Simulation summary

Q: What does hybrid DFT (HSE06) give for Bi₂CdTcO₆ in #146?
A: The calculated band gap E_g is 2.44 eV.

Q: What does hybrid DFT (HSE06) give for AuHgP in #216?
A: The calculated band gap E_g is 0.00 eV.

As measured, SnNb2O6 (C2/c) has a band gap of 2.4 eV.
Task: estimate the hybrid DFT (HSE06) result for SnNb2O6 in C2/c.
Answer: calculated band gap E_g 2.45 eV

Measurements on Cu2ZnGeSe4 (I-4) find a band gap of 1.38 eV (powder, diffuse reflectance).
Task: estimate the hybrid DFT (HSE06) result for kesterite CZGeSe.
Answer: calculated band gap E_g 1.16 eV

Q: What does hybrid DFT (HSE06) give for PbBi₂S₄ in #166?
A: The calculated band gap E_g is 1.52 eV.

Q: What does hybrid DFT (HSE06) give for SrCaSn in Pnma?
A: The calculated band gap E_g is 0.64 eV.

Task: estimate the hybrid DFT (HSE06) result for Na₁₄F₁₃ in #225.
Answer: calculated band gap E_g 2.16 eV

Task: estimate the hybrid DFT (HSE06) result for RbKCoH₅ in #74.
Answer: calculated band gap E_g 3.16 eV

Q: What does DFT (r2SCAN) give for Ba₅In₂Ga₃Bi in #187?
A: The calculated band gap E_g is 0.00 eV.

Task: estimate the DFT (r2SCAN) result for CsAu₃ in #189.
Answer: calculated band gap E_g 0.00 eV

Q: What does hybrid DFT (HSE06) give for YCd₂GaS₄ in #164?
A: The calculated band gap E_g is 1.73 eV.

Task: estimate the GW (G0W0@r2SCAN) result for RbHTeO₃ in #2.
Answer: calculated band gap E_g 5.73 eV

Task: estimate the hybrid DFT (HSE06) result for ordered Hf₀.₅Zr₀.₅O₂ in #88.
Answer: calculated band gap E_g 5.98 eV

Experimentally, Cd0.5Ca0.5O (alloy, Fm-3m) has an optical gap of 2.83 eV.
Task: estimate the DFT (r2SCAN) result for CaCdO₂ in #166.
Answer: calculated band gap E_g 2.47 eV

Task: estimate the hybrid DFT (HSE06) result for Ba₃Ge₄Te in #140.
Answer: calculated band gap E_g 0.99 eV

Q: What does hybrid DFT (HSE06) give for Ba₂H₂ICl in #99?
A: The calculated band gap E_g is 4.24 eV.

Q: What does DD-RSH-CAM with spin-orbit coupling give for Ba₃SnS₄ in #160?
A: The calculated band gap E_g is 2.43 eV.

Q: What does hybrid DFT (HSE06) give for IBr₂Cl in #11?
A: The calculated band gap E_g is 2.24 eV.

Q: What does DFT (r2SCAN) give for TaIr in #141?
A: The calculated band gap E_g is 0.00 eV.

Q: What does hybrid DFT (HSE06) give for KGeBrF₂ in #11?
A: The calculated band gap E_g is 4.57 eV.

Experiment gives CsSn2Br5 (I4/mcm) an optical gap of 3.3 eV (powder, diffuse reflectance).
Task: estimate the DD-r2SCANH with spin-orbit coupling result for CsSn₂Br₅ in #46.
Answer: calculated band gap E_g 3.90 eV

Q: What does hybrid DFT (HSE06) give for Ca₂PdTiO₆ in #14?
A: The calculated band gap E_g is 2.37 eV.

Q: What does G0W0 with spin-orbit coupling give for tetragonal Na3SbS4 in P-421c?
A: The calculated band gap E_g is 3.86 eV.

As measured, Ag3AuSe2 (I4132) has a band gap of 0.9 eV (powder, diffuse reflectance).
Task: estimate the r2SCAN+rVV10 result for fischesserite Ag₃AuSe₂.
Answer: calculated band gap E_g 0.45 eV

Task: estimate the DFT (r2SCAN) result for zinc nickel cyanide in #66 (ISPIN = 1).
Answer: calculated band gap E_g 2.58 eV

Experimentally, KIO3 (P1) has an optical gap of 4.02 eV (single crystal, 298 K, optical absorption edge).
Q: What does G0W0 with spin-orbit coupling give for potassium iodate in #161?
A: The calculated band gap E_g is 5.04 eV.

Q: What does hybrid DFT (HSE06) give for Pr₃CBr₅ in #2 (remark: 4f levels left out)?
A: The calculated band gap E_g is 0.87 eV.

Task: estimate the DFT-PBEsol result for RhPd₃H₄ in #221.
Answer: calculated band gap E_g 0.00 eV

Q: What does DD-RSH-CAM with spin-orbit coupling give for Ca₂SbI in #166?
A: The calculated band gap E_g is 1.90 eV.

In the lab, Ga3SbP2 (alloy, F-43m) shows a band gap of 1.7 eV (film, spectroscopic ellipsometry).
Q: What does hybrid DFT (HSE06) give for Ga₃SbP₂ in #44?
A: The calculated band gap E_g is 1.40 eV.

Q: What does vdW-DF-cx give for ZrBrCl in P-6m2?
A: The calculated band gap E_g is 0.52 eV.

Q: What does GW (G0W0@r2SCAN) give for ordered Na₁.₇₅Li₀.₂₅O in #215?
A: The calculated band gap E_g is 4.86 eV.